{"compound": "Li3VS3Se", "space_group": "R3m", "method": "r2SCAN", "highest Γ-point phonon frequency of the simulation cell [cm-1]": 524.2}
{"compound": "α-MgSO4", "method": "DSH", "theoretical Eg (direct) [eV]": 10.56}
{"compound": "CaMn3O6", "space_group": "R3", "method": "PBEsol", "magnetic moment per atom [μB/atom]": 0.10}
{"compound": "ordered HgSn0.5Si0.5As2", "space_group": "I-4", "method": "SevenNet-0 (machine-learned potential)", "remark": "without LO-TO splitting", "highest optical phonon frequency at Γ [cm-1]": 308}
{"compound": "Na2Ga2O2SSe", "space_group": "Pm", "system": "biaxially strained by +2% in the (001) plane, cell otherwise fixed", "method": "evGW0@r²SCAN", "theoretical Eg (direct) [eV]": 4.507}
{"compound": "ordered Ca0.25Sr0.75S", "space_group": "P4/mmm", "system": "(100) biaxial strain, ε = +3%", "method": "r²SCAN+D3(BJ)-ATM", "theoretical Eg (direct) [eV]": 2.825}
{"compound": "pyrite-type PbO2", "method": "PBEsol", "remark": "without LO-TO splitting", "highest optical phonon frequency at Γ [cm-1]": 535, "experimental value": "PbO2 (P42/mnm): highest zone-centre phonon = 653 cm⁻¹ (Raman)"}
{"compound": "MgZr3N", "space_group": "Pmmm", "method": "HSE06", "cell volume per atom [A^3/atom]": 19.0}
{"compound": "LaIrAl6", "space_group": "P4/mmm", "method": "r2SCAN", "bulk elastic modulus [GPa]": 97}
{"compound": "ZrTi2B2", "space_group": "I4/mmm", "method": "PBEsol", "lowest Γ-point phonon frequency excluding acoustic modes (imaginary reported as negative) [cm-1]": 192.0, "phonon-limited basal-plane resistivity at room temperature [uOhm cm]": 25.65, "phonon-limited electrical resistivity ρc at room temperature [uOhm cm]": 25.82, "λ": 0.600, "mean free path of electrons at room temperature [nm]": 3.433}
{"compound": "ordered Cd0.2Hg0.8Se0.4Te0.6", "space_group": "R3m", "method": "r2SCAN", "length of lattice vector a [Å]": 4.541, "c lattice constant [Å]": 55.48, "mass density [g/cm³]": 7.320, "average distance from each atom to its closest neighbor [Å]": 2.753}
{"compound": "WIr2Cu", "space_group": "I4/mmm", "method": "HSE06", "E_form [eV atom⁻¹]": -0.21}
{"compound": "SrAl2PtPb", "space_group": "I4mm", "method": "r2SCAN", "E_form [eV atom⁻¹]": -0.73}
{"compound": "ZrSi2Ge", "space_group": "I4/mmm", "method": "MS-PBEl", "electronic density of states near the Fermi level (within about 0.2 eV) [states/eV per atom]": 0.512, "Fermi velocity averaged over the Fermi surface [10⁵ m/s]": 5.654}
{"compound": "ordered Cs2PtSTe0.5Se0.5", "space_group": "Cm", "method": "r2SCAN", "E_form [eV atom⁻¹]": -1.05}
{"compound": "Rb2AsF5", "space_group": "I4mm", "method": "r2SCAN", "remark": "doubtful", "electron band mass [m₀]": 2.89}
{"compound": "LaSc2N", "space_group": "R-3m", "method": "MACE-MPA-0 (machine-learned potential)", "bulk elastic modulus [GPa]": 62}
{"compound": "Co9AlGa2", "space_group": "Immm", "method": "SevenNet-0 (machine-learned potential)", "cell volume per atom [A^3/atom]": 11.4}
{"compound": "fcc Ir", "space_group": "Fm-3m", "system": "+1.6% biaxial strain in the (111) plane, other dimensions held", "method": "HSE06", "theoretical energy gap [eV]": 0.00, "experimental value": "unstrained Ir (Fm-3m): band gap = 0 eV (a metal, no gap)"}
{"compound": "RbClF", "space_group": "I4/mmm", "method": "r2SCAN", "remark": "doubtful", "hole effective mass (harmonic mean over directions) [m₀]": 3.672}
{"compound": "ZnYSn2", "space_group": "I4/mmm", "method": "PBEsol", "elastic constant C13 [GPa]": 39.95, "elastic constant C33 [GPa]": 129.8, "elastic constant C44 [GPa]": 43.61, "Drude plasma energy ħω_p averaged over directions [eV]": 5.759, "basal-plane Drude plasma energy ħω_p [eV]": 6.041, "ωp ∥ c [eV]": 5.150}
{"compound": "ordered Mg0.375Zn0.625S0.875Se0.125", "space_group": "P3m1", "method": "optB88-vdW", "electron band mass [m₀]": 0.19}
{"compound": "TiPtSi", "space_group": "F-43m", "method": "LAK", "theoretical Eg (direct) [eV]": 2.119}
{"compound": "MgVI4", "space_group": "R-3m", "method": "r²SCAN+D3(BJ)", "maximum site-projected spin moment [μ_B]": 2.823}